Computed values

crystal & symmetry & case & theory & remark & result & observed \\
\hline
HfPtSe4 (hafnium platinum selenide) & P2/m & - & vdW-DF2 & - & bulk modulus 34 GPa & - \\
defect chalcopyrite HgGa2S4 & I-4 & -1% uniaxial strain along [001] & DFT (PBEsol) & - & unit cell dimension a 5.533 Å; unit-cell parameter c 10.13 Å; crystallographic density Dx 5.015 g/cm3; mean nearest-neighbour distance 2.321 Å; minimum distance from Ga to its nearest neighbors 2.285 Å; longest Ga–X distance (X = first-shell neighbor) 2.286 Å & unstrained HgGa2S4 (I-4): a = 5.511, c = 10.239 Å (diffraction); unstrained HgGa2S4 (I-4): density = 4.95 g/cm³ (direct experimental density, not x-ray) \\
PtNi3Si4 (platinum nickel silicide) & Cmmm & - & DFT (PBEsol) & - & atomic volume 11.8 A^3/atom & - \\
CoNbSi2 (cobalt niobium silicide) & Pmmm & - & DFT (PBE) & without LO-TO splitting & ω_max(Γ) 406 cm⁻¹ & - \\
NbMo intermetallic & Cmmm & under biaxial strain of -3% in the (001) plane, other dimensions fixed & SCAN & - & electronic DOS in a window of about ±0.2 eV centered on the Fermi energy 0.539 states/eV per atom; average band velocity magnitude at EF 8.681 10⁵ m/s; strain energy Es 50.04 meV/atom; average in-plane stress (tensile positive) -17.18 GPa & - \\
CsPbI3 & I4/mcm & +3.6% uniaxial strain along [100] & PBE+D3 & - & hole effective mass (harmonic mean over directions) 0.200 m_0 & - \\
TiMoSeS & P3m1 & - & DFT-LDA & - & atomic volume 14.9 A^3/atom & - \\
PbHfO3 (lead hafnium oxide) & R3m & - & DFT (PBE) & - & unit cell dimension a 5.879 Å; unit-cell parameter c 7.319 Å; crystallographic density Dx 9.861 g/cm3; mean nearest-neighbour distance 2.127 Å; minimum distance from O to its nearest neighbors 2.039 Å; longest O–X distance (X = first-shell neighbor) 2.161 Å & - \\
In2YAlN4 (indium yttrium aluminum nitride) & I-4 & - & r2SCAN meta-GGA & - & crystallographic density Dx 5.667 g/cm3; mean nearest-neighbour distance 2.020 Å; unit cell dimension a 4.892 Å; unit-cell parameter c 9.832 Å; mean Y-site bond distance (CN = 4) 2.239 Å & - \\
WSnS3Se & - & freestanding sheet & HSE03 & - & computed energy band gap 0.00 eV & - \\
Y3GaO6 (yttrium gallium oxide) & Cmc21 & +1% uniaxial strain parallel to [001] & GLLB-SC & - & computed direct band gap 6.759 eV & unstrained Y3GaO6 (Cmc21): band gap = 5.49 eV (powder, UV-visible absorption) \\
MgCdTe2 (magnesium cadmium telluride) & I-42d & - & DFT (PBEsol) & - & bulk modulus 39 GPa & - \\
Li2PbNb2O7 & I4/mmm & - & WC & doubtful: it includes the strain energy of another functional's geometry & ΔHf -2.38 eV per atom & - \\
Ni3Fe intermetallic & Fm-3m & - & r2SCAN meta-GGA & - & atomic volume 10.9 A^3/atom & Ni3Fe (Pm-3m): volume = 11.14 Å³/atom (diffraction) \\
FeNiGe & P63/mmc & +1.6% biaxial strain in the (11-20) plane & DFT (PBE) & - & atomic volume 12.4 A^3/atom & - \\
α-Ti & - & - & DFT (PBEsol) & - & crystallographic density Dx 4.763 g/cm3; mean nearest-neighbour distance 2.837 Å; unit cell dimension a 2.900 Å; unit-cell parameter c 4.581 Å; mean Ti-site bond distance (CN = 12) 2.869 Å & density = 4.54 g/cm³ (α (hcp), 293 K), a = 2.95, c = 4.69 Å (hcp, 298 K) \\